First-principles data

PBEsol+SOC gives Co2PtGeSi2 [P4/mmm] a calculated electronic band gap of 0.00 eV.
DFT (r2SCAN) gives the hafnium molybdenum nitride Hf2Mo3N4 [P-3m1, trigonal] an E_form of -0.99 eV/atom.
WC gives the cadmium molybdenum fluoride CdMoF6 [P63/mmc, hexagonal] a calculated electronic band gap of 0.00 eV.
DFT (r2SCAN) gives B1 In1 P1 Sb1 [P3m1, trigonal] an E_form of 0.06 eV/atom.
BEEF-vdW predicts that the Sc-Cu-Ga compound Sc2Cu9Ga [P4/mmm, tetragonal] has a volume of 14.3 A^3/atom.
SCAN predicts that the cesium oxide Cs2O [Pnma, orthorhombic] has a volume of 30.4 A^3/atom. In the lab, Cs2O (R-3m) shows a volume of 33.10 Å³/atom (diffraction).
DFT (r2SCAN) predicts that the barium yttrium copper sulfide BaYCuS3 [Cmcm, orthorhombic] has a cell parameter a of 4.011 Å, a unit cell dimension b of 13.52 Å, a lattice parameter c of 10.24 Å, a ρ_calc of 4.619 g/cm^3 and a mean NN distance of 2.537 Å.
EAM (force field) predicts that the Cu-Ni-Al compound CuNiAl [P3m1, trigonal] has a polycrystalline shear modulus in the Voigt-Reuss-Hill approximation of 29.44 GPa, an E_VRH of 77.87 GPa, an elastic modulus C11 of 109.6 GPa, an elastic modulus C12 of 48.88 GPa, an elastic modulus C13 of 47.17 GPa and an elastic modulus C33 of 160.1 GPa.
SevenNet-0 (machine-learned potential) predicts that the Mg-Ti-Co compound MgTi3Co4 [R-3m, rhombohedral] has a lowest Γ-point phonon frequency excluding acoustic modes (imaginary reported as negative) of 88.97 1/cm.
DFT-PBEsol predicts that the rubidium magnesium silver telluride RbMgAgTe2 [Cmme, orthorhombic] has an E_form of -0.68 eV/atom.
PET-OMat-S (machine-learned potential) predicts that the Mg-Cd-Zr-Bi compound MgCd3Zr4Bi4 [Amm2, orthorhombic] has a volume of 25.7 A^3/atom.
DFT-PBEsol gives Pb3Zn2S2Te3 [Cm] a volume of 29.6 A^3/atom.
DFT-PBEsol gives the uranium antimonide USb2 [P4/nmm, tetragonal] (+1.5% uniaxial strain along [110], other dimensions held) a calculated electronic band gap of 0.00 eV. As measured, unstrained USb2 (P4/nmm) has a band gap of 0 eV (a metal, no gap).
DFT (r2SCAN) gives the Rh-Cu-Al compound Rh4CuAl3 [R-3m, rhombohedral] (-0.5% uniaxial strain along [1-100]) a volume of 13.0 A^3/atom.
vdW-DF2 predicts that C2H8BrNOGe [P-1, triclinic] (at 4.5 GPa) has a volume of 9.7 A^3/atom.
hybrid DFT (HSE06) predicts that Cd3 Pb1 Se1 Te3 [Pmm2, orthorhombic] (+1% biaxial strain in the (001) plane, other dimensions held) has a mean NN distance of 2.813 Å, a minimum first-shell distance around Se of 2.709 Å and a longest Se bond length in the first coordination shell of 2.948 Å.
rev-vdW-DF2 predicts that the manganese telluride MnTe2 [R-3m, rhombohedral] has a volume of 25.3 A^3/atom. As measured, MnTe2 (Pa-3) has a volume of 27.89 Å³/atom (diffraction).
DFT-PBEsol gives the Ta-Ir-Al compound Ta2IrAl5 [C2/m, monoclinic] (+3.6% uniaxial strain along [010]) a volume of 15.9 A^3/atom.
PET-OMAD-S (machine-learned potential) predicts that MgCdZnHgSe4 [Pmm2] has a bulk modulus B0 of 52 GPa.
DFT (r2SCAN) predicts that Mg4SnSiO8 [P3m1] has a directional harmonic mean hole mass ⟨1/mh*⟩⁻¹ of 3.611 m_e.
DFT (LDA) predicts that the niobium zirconium nitride NbZr2N [Immm, orthorhombic] has a mean density of states in a window of roughly ±0.2 eV centred on EF of 0.710 states/eV per atom and a Fermi-surface average of vF of 2.666 10⁵ m/s.
DFT (r2SCAN) gives C1 Si7 [P-4m2, tetragonal] (-1.5% uniaxial strain along [110]) a calculated electronic band gap of 0.00 eV.
r²SCANh gives SnH3Br [Pmn21] a calculated Eg^dir of 4.829 eV.
DFT (r2SCAN) gives CuNb2Sb3 [P-4m2] a ρ_calc of 8.577 g/cm^3, a mean NN distance of 2.791 Å, a cell parameter a of 3.762 Å, a lattice parameter c of 8.409 Å and an average of the 9 shortest interatomic distances from the Nb site of 2.883 Å.